Computed values

PBEsol predicts that tetragonal Sn3Y4La2N2 (No. 119) has a theoretical band gap of 0.00 eV. HISS gives tetragonal Rh4Sc4Y5 (No. 87) a theoretical band gap of 0.00 eV. HSE06+D3(BJ) gives AsSeCl (P63mc) a theoretical band gap of 1.68 eV. In experiments on bulk TaYN2O (alloy, Pnma), the band gap is 2.1 eV (diffuse reflectance). HSE06 gives a (110) slab of orthorhombic TaYN2O (No. 26) (9.4 Å thick) a theoretical band gap of 3.57 eV. TASK predicts that tetragonal ZnLiFrSe2 (No. 119) has a theoretical band gap of 3.47 eV. r2SCAN+rVV10 predicts that a (11-20) slab of rhombohedral Sn2Pb3Se4Te (No. 160) (4.3 Å thick) has a theoretical band gap of 1.48 eV. HSE06 gives orthorhombic W3V2Nb3 (No. 65) a theoretical band gap of 0.00 eV. PBEsol gives a (100) slab of orthorhombic BaSrCdPBi (No. 36) (4.6 Å thick) a theoretical band gap of 0.29 eV. HSE06 gives a (10-10) slab of rhombohedral Ru2Mo4NbTi (No. 166) (5.1 Å thick) a theoretical band gap of 0.00 eV. HSE12 gives monoclinic Ru2Zr3Si4 (No. 12) a theoretical band gap of 0.00 eV. PBEsol predicts that a (11-20) slab of rhombohedral Cu2NiCo (No. 160) (6.2 Å thick) has a theoretical band gap of 0.00 eV. M08-SO gives monoclinic AuYSrSe3 (No. 11) a theoretical band gap of 3.22 eV. r2SCAN predicts that a (110) slab of cubic TiNaCs2Br6 (No. 225) (7.7 Å thick) has a theoretical band gap of 0.76 eV. PBEsol predicts that a (001) thin film of ZrGe3 (about 10 Å thick, with yttrium in place of the outermost zirconium) has a theoretical band gap of 0.00 eV. rev-vdW-DF2 gives a (110) slab of cubic GaCu2Zr (No. 225) (4.3 Å thick) a theoretical band gap of 0.00 eV. HSEsol predicts that the (100) surface of GdPt2Si2 (P4/nmm) (6.3 Å film) has a theoretical band gap of 0.00 eV. HSE06 gives tetragonal NiCo2Mo (No. 119) a theoretical band gap of 0.00 eV. HSE03 gives monoclinic FeCaO2Cl (No. 12) (remark: not the ground state) a theoretical band gap of 2.59 eV. r2SCAN gives a (010) slab of orthorhombic InTi5 (No. 38) (8.8 Å thick) a theoretical band gap of 0.00 eV. HSE06 predicts that the (110) surface of SrMg4 (I4/m) (20.3 Å film) has a theoretical band gap of 0.00 eV. In the lab, bulk Cr2N (P-31m) shows a band gap of 0 eV (metallic, no gap). HSE12s predicts that a (10-10) slab of β-Cr2N (12.3 Å thick) has a theoretical band gap of 0.00 eV. HSE06 gives a (110) slab of orthorhombic GaVO3 (No. 63) (9.0 Å thick) (remark: not the ground state; doubtful: the cell's symmetry or starting geometry may have kept it from a lower structure) a theoretical band gap of 1.84 eV. HSE06 predicts that a (11-20) slab of rhombohedral GaZn3La4 (No. 166) (7.8 Å thick) has a theoretical band gap of 0.00 eV. HSE06 predicts that a (100) slab of tetragonal Ag2NaCl3 (No. 139) (3.9 Å thick) has a theoretical band gap of 3.71 eV.